DFT results

| compound | space group | system | theory | remark | result | expt. |
|---|---|---|---|---|---|---|
| monoclinic LiBiCl4 | C2/m | - | PBE+D3(BJ) | - | density 3.860 g/cm³; mean distance to the nearest neighbour 2.630 Å; lattice constant a 11.97 Å; lattice constant b 3.928 Å; lattice constant c 6.643 Å; β of the conventional cell 99.67 ° | - |
| monoclinic WSTe | Pm | -1% [010] uniaxial strain | r2SCAN meta-GGA | - | density of states within about 0.4 eV of the Fermi level 0.246 states/eV per atom | - |
| trigonal Al4Se3S | P3m1 | - | DFT-LDA | - | hole mass (harmonic mean over directions) 0.423 m_e | - |
| trigonal B3PSb2 | P3m1 | (0001) in-plane biaxial strain of +2% | DFT (PBEsol) | - | strain normal to the (0001) plane -0.550 % | - |
| trigonal Hg2Zn2S3Se | P3m1 | - | PET-OMAD-S (machine-learned potential) | - | bulk modulus 61 GPa | - |
| cubic Si5Ge3 | P-43m | 1.5 GPa | Tersoff (force field) | - | volume 20.6 Å³ per atom | - |
| CSi3 | R3m | -2.4% biaxial strain in the (0001) plane | DFT (PBEsol) | - | density of states within about 0.2 eV of the Fermi level 0.244 states/eV per atom; mean Fermi velocity 8.738 10⁵ m/s; mean in-plane stress, positive in tension -4.611 GPa | - |
| orthorhombic LaAlO3 | Imma | (001) in-plane biaxial strain of +2.4% | MACE-MPA-0+D3(BJ) (machine-learned potential) | - | volume 11.3 Å³ per atom | unstrained LaAlO3 (Pm-3m): volume = 11.08 Å³/atom (diffraction) |
| rhombohedral Ti2Si3C3Sn2 | R3m | - | rev-vdW-DF2 | - | net moment 0.08 μB per atom | - |
| orthorhombic HfZr2TiO8 | Pmm2 | - | MACE-MPA-0 (machine-learned potential) | - | volume 11.3 Å³ per atom | - |
| rhombohedral Sr2NF | R-3m | - | optB88-vdW | without LO-TO splitting | top optical phonon 436 cm⁻¹ | - |
| ZnSc2S4 | - | isolated sheet | PW91 | doubtful | density of states within about 0.2 eV of the Fermi level 0.316 states/eV per atom | - |
| rhombohedral SrZr3O6 | R32 | 10 GPa | MACE-MPA-0+D3(BJ) (machine-learned potential) | - | volume 12.5 Å³ per atom | - |
| Pt3Ir5Si4 | P3m1 | - | r2SCAN meta-GGA | doubtful: it includes the strain energy of another functional's geometry | energy of formation -0.48 eV per atom | - |
| trigonal Te | P3121 | under biaxial strain of +1.5% in the (11-20) plane, other dimensions fixed | DFT-LDA | without LO-TO splitting | top optical phonon 123 cm⁻¹ | unstrained Te (P3221): highest zone-centre phonon = 142 cm⁻¹ (Raman) |
| cubic Ti3TlC | Pm-3m | - | DFT (PBEsol) | - | density of states within about 0.2 eV of the Fermi level 0.805 states/eV per atom; Drude plasma energy (mean over directions) 2.660 eV; resistivity times mean free path, ρλ (mean over directions) 15.76 10⁻¹⁶ Ω m² | - |